First-principles data

1. orthorhombic magnesium germanium arsenide(010) (Pna2_1), film 8.4 angstroms in thickness: DFT (PBEsol) ionization energy 5.24 eV
2. chalcopyrite cadmium germanium arsenide(110), film 6.3 angstroms in thickness: revTPSS ionization energy 5.16 eV
3. rhombohedral In3GaAlAs5(11-20) (R3m), film 6.3 angstroms in thickness: TPSS ionization energy 5.02 eV
4. chalcostibite CuSbS2 (Pnma), (100) surface, 6.0 Å film: r2SCAN+rVV10 ionization energy 5.06 eV; vs lab value: CuSbS2 (Pnma): ionisation energy 4.98 eV (XPS)
5. trigonal tellurium(0001) (P3_121), film 11.9 angstroms in thickness: DFT-LDA ionization energy 5.36 eV; vs lab value: Te (P3121): ionisation energy 4.9 eV (photoemission threshold)
6. GaSe (P-6m2), sheet, 3 layers: r2SCAN+D3(BJ) ionization energy 5.56 eV; vs lab value: GaSe (P-6m2): ionisation energy 5.4 eV (ultraviolet photoemission in ultrahigh vacuum)
7. stishovite (silica), (100) surface, film 6.3 angstroms in thickness: DFT-LDA ionization energy 9.02 eV; vs lab value: SiO2 (amorphous): ionisation energy 9.4 eV
8. SnPtSeS3, sheet: PBE0@PBE ionization energy 6.67 eV